We ran r²SCAN+U on a CrVO4-type vanadium(III) orthophosphate(112) slab [No. 63] and found that its ionization energy is 6.36 eV.
When a tetragonal dimanganese boride(211) slab is calculated with r2SCAN meta-GGA (remark: on (211)), the barrier to splitting gaseous H2O in r2SCAN is 0.00 eV.
When a neutral Ti monovacancy in Ti$_4$Co$_4$Ge$_7$ [No. 139] (Ti-rich) is calculated with GGA-PBEsol, the formation energy is 2.38 eV.
When spiroffite-type Co$_2$Te$_3$O$_8$ is calculated with r²SCAN+rVV10, the net magnetic moment is 0.00 μB/atom.
When Ga$_2$Sb$_2$Te$_5$ [No. 164] is calculated with rev-vdW-DF2, the formation energy is -0.10 eV/atom.
When a LaCo$_8$Si$_5$(211) slab [No. 140] is calculated with r2SCAN meta-GGA, the surface energy is 2.04 J/m2.
We ran r2SCAN meta-GGA on Mn$_{16}$NiRh$_{15}$Si$_{16}$ [No. 8] and found that its largest atomic moment is 3.77 μB, its magnetisation is 1.07 T, its size of the spin polarisation at Fermi level is 17 % and its lead of parallel spins over the best other order is 22 meV per magnetic atom.
We ran r2SCAN meta-GGA on Zr3Ni3C [Fd-3m] and found that its volume is 14.5 Å³/atom.
We ran r2SCAN meta-GGA on Mg$_{16}$GaAl$_{12}$ [No. 217] and found that its volume is 19.7 Å³/atom.
When Cr on Bi's site in Bi4V2O11 [P21/c] is calculated with the study of a defect (r²SCAN, against HSE06's band edges), the defect's formation energy in mid-gap, under the growth that favours it is 1.38 eV.
We ran RPBE on a Fe$_2$GaAl(011) slab [No. 47] and found that its adsorption energy of H by RPBE is -0.29 eV, its adsorption energy of OH by RPBE is -0.45 eV and its adsorption energy of H less that of OH by RPBE is 0.16 eV.
When the (111) surface of Ca2Pd6Sb [C2/m] is calculated with r2SCAN meta-GGA, the surface energy is 1.14 J/m2.
We ran r2SCAN meta-GGA on vacancy-ordered double perovskite Rb2SnBr6 [Fm-3m] and found that its bulk modulus is 13 GPa. When it is measured, the bulk modulus is 13.3 GPa (Brillouin scattering / ultrasonics).
When NaAlSe2 [I4/mcm] is calculated with G0W0 from r²SCAN, the calculated band gap by G0W0 is 4.07 eV.
When the (41-50) surface of Lu3Pt4 [R-3] is calculated with r2SCAN meta-GGA, the work function is 3.72 eV.
When the (10-12) surface of Sc5Pb3 [P63/mcm] is calculated with r²SCAN+rVV10, the surface energy is 1.22 J/m2.
When a ZnGaAsS(010) slab [No. 29] (against: water) is calculated with r²SCAN+rVV10, the semilocal ionisation energy is 5.40 eV and the semilocal electron affinity is 3.40 eV.
We ran r²SCAN+rVV10 on LiLuS$_2$ [No. 166] and found that its electrons' distance to the next band at their edge is 3.26 eV, its holes' least distance to the next band, among the states near their edge is 0.00 eV, its hole mass in the lightest direction is 0.41 mₑ, its hole mass in the heaviest direction is 2.13 mₑ, its distance from the holes' edge to the other spin's is 0.00 eV and its holes' distance to the next band at their edge is 0.15 eV.
We ran RPA, on RPBE's structures on the (110) surface of W8Mo [I4/mmm] (sites: 2) and found that its adsorption energy of CO in the RPA is -1.55 eV.
When half-Heusler MgNiSb [F-43m] is calculated with r2SCAN meta-GGA, the volume is 18.3 Å³/atom.
We ran r²SCAN+rVV10 on the (310) surface of Zr2N [P42/mnm] and found that its surface energy is 2.44 J/m2.
We ran r2SCAN meta-GGA on VFeSi [P-62m] and found that its shear modulus is 100 GPa and its Young's modulus is 253 GPa.
We ran GGA-PBEsol on a Ti$_3$B$_2$(211) slab [No. 127] and found that its surface energy is 2.76 J/m2.
We ran r2SCAN meta-GGA on strontium magnesium tungstate (Sr$_2$MgWO$_6$) [No. 12] and found that its density is 6.43 g/cm³, its energy above competing phases is -48 meV/atom and its cohesive energy is 6.05 eV/atom.
When CaMg$_4$Sn$_2$ [No. 166] is calculated with r2SCAN meta-GGA, the volume is 24.7 Å³/atom.
We ran band alignment (HSE06, as a correction to r²SCAN+rVV10) on a Cu$_2$Ga$_2$TeSe$_3$(11-1) slab [No. 5] and found that its margin for making hydrogen at pH 7 by HSE06 is -0.11 eV, its margin for making oxygen at pH 7 by HSE06 is 0.23 eV and its limiting margin for splitting neutral water by HSE06 at the most stable face is -0.11 eV.
When Sc17AlIr6O36 [P1] is calculated with r²SCANh, the calculated band gap with spin-orbit coupling is 3.33 eV, the density is 6.06 g/cm³ and the energy above competing phases is 63 meV/atom.
When Ni2MnTe3 [Pmmn] is calculated with r²SCAN+rVV10, the density is 6.82 g/cm³, the energy above competing phases is 94 meV/atom, the cohesive energy is 3.70 eV/atom and the states at Fermi level is 0.62 per eV per atom.
We ran the study of doping limits (r²SCAN, against HSE06's band edges) on LaIn$_3$S$_6$ [No. 11] and found that its n-type doping limit below the conduction-band bottom is -0.04 eV.
We ran r2SCAN meta-GGA on Ba$_{24}$Sr$_{11}$ZrO$_{36}$ [No. 47] and found that its formation energy is -2.81 eV/atom.
When AgMg$_{15}$S$_{16}$ [No. 139] is calculated with r²SCANh, the net magnetic moment is 0.00 μB/atom.
When Y6Bi17MoO36 [P1] is calculated with r2SCAN meta-GGA (remark: the magnetic order is undecided), the net magnetic moment is 0.05 μB/atom.